Calculations on the barium strontium chloride Ba2SrCl6 (P-62m) with r²SCAN+D3(BJ)-ATM yield a volume of 27.5 Å³ per atom.

Calculations on the cesium rubidium strontium phosphide CsRbSr2P2 (P4mm) with LC-ωPBE yield a volume of 37.4 Å³ per atom.

With PBEsol, we obtain for the cesium silver rhodium fluoride CsAg2RhF6 (R-3) (+1.6% [11-20] uniaxial strain) a volume of 17.4 Å³ per atom.

Calculations on GeSiCSn (P-4m2) with HSE06 yield a volume of 18.1 Å³ per atom.

Calculations on the Zr-Ti-Mn-Al compound Zr2TiMnAl3 (P6mm) with SevenNet-l3i5 (machine-learned potential) (remark: doubtful: this method may have relaxed the cell to another structure than the given one) yield a volume of 17.8 Å³ per atom.

With HSE06, we obtain for the cesium gold lead telluride CsAuPbTe2 (Cmme) a volume of 42.1 Å³ per atom.

Calculations on LiBrF4 (I-4) with PBEsol (remark: doubtful) yield a volume of 16.2 Å³ per atom.

With MACE-MPA-0 (machine-learned potential), we obtain for the Cu-Al compound Cu3Al5 (Amm2) a volume of 14.4 Å³ per atom.

With PET-OMAD-S (machine-learned potential), we obtain for the hafnium zirconium oxide HfZrO4 (I4_1/a) a volume of 11.0 Å³ per atom.

Calculations on Na2CuPS4 (I-4) with LDA (remark: doubtful: it relaxed to a cell whose proportions differ from the given one's by over 8%) yield a volume of 19.5 Å³ per atom.

With HSE06+D3(BJ), we obtain for the magnesium bismuth fluoride MgBi2F12 (P-1) a volume of 14.0 Å³ per atom.

Calculations on the rubidium cesium niobium selenide Rb2CsNbSe4 (I-42m) with PBEsol yield a volume of 45.1 Å³ per atom.

Calculations on the Ir-In compound Ir7In (Fm-3m) with rVV10 yield a volume of 15.6 Å³ per atom.

With rVV10, we obtain for the lead zinc selenide Pb3Zn2Se5 (R3m) ((0001)-plane biaxial strain: +1%) a volume of 28.9 Å³ per atom.

With PET-MAD-S 1.6 (machine-learned potential), we obtain for BeZn3STe3 (R3m) a volume of 24.6 Å³ per atom.

Calculations on LaAuSO2 (P2_1) with SevenNet-l3i5+D3(BJ) (machine-learned potential) yield a volume of 19.9 Å³ per atom.

Experiment gives unstrained S (Fddd) a volume of 25.78 Å³/atom (diffraction). Calculations on S (C222_1) ((001)-plane biaxial strain: +1.5%) with PET-OMAD-S+D3(BJ) (machine-learned potential) yield a volume of 21.8 Å³ per atom.

With PBEsol, we obtain for CsLiMnTe2 (I-4m2) (-0.8% biaxial strain in the (001) plane) (remark: not the ground state) a volume of 30.7 Å³ per atom.

Calculations on Mg3NbSbO8 (R3m) with r²SCANh yield a volume of 11.8 Å³ per atom.

With WC, we obtain for the Ni-Bi compound NiBi2 (C2/m) (at a pressure of 1.5 GPa) a volume of 22.7 Å³ per atom.

Calculations on IrPt3Rh4 (R-3m) with r²SCAN+SOC yield a volume of 14.4 Å³ per atom.

With BLYP, we obtain for Zn2SSe (I-42d) ((110)-plane biaxial strain: +1%) a volume of 23.0 Å³ per atom.

With LDA, we obtain for Al4Sb3As (R-3m) a volume of 21.4 Å³ per atom.

With PBEsol, we obtain for the yttrium scandium gallium nitride YSc4GaN6 (P-3m1) a volume of 11.4 Å³ per atom.

As measured, Li3VO4 (Pmn21) has a volume of 10.65 Å³/atom (diffraction). Calculations on the lithium vanadium oxide Li3VO4 (C2/m) with LDA yield a volume of 8.0 Å³ per atom.

With r²SCAN, we obtain for the W-Rh compound WRh (Pmma) a volume of 14.6 Å³ per atom.

With PBEsol, we obtain for the Ba-Pt-In-Sn compound BaPtInSn2 (Imm2) ((001)-plane biaxial strain: -0.8%) a volume of 26.1 Å³ per atom.

With PET-OMat-S (machine-learned potential), we obtain for chalcopyrite CuBSe2 (I-42d) (-1.5% biaxial strain in the (100) plane) a volume of 16.9 Å³ per atom.

With TM, we obtain for Cs3PS3 (R3m) (+0.75% [1-100] uniaxial strain) a volume of 32.6 Å³ per atom.

Calculations on double perovskite Ba2YSbO6 with LDA yield a volume of 14.3 Å³ per atom.

In experiments on PdSi (Pnma), the volume is 14.65 Å³/atom (diffraction). With r²SCAN, we obtain for the palladium silicide PdSi (P4/nmm) a volume of 14.2 Å³ per atom.

Calculations on Mg2In (Immm) with HSE06 yield a volume of 22.9 Å³ per atom.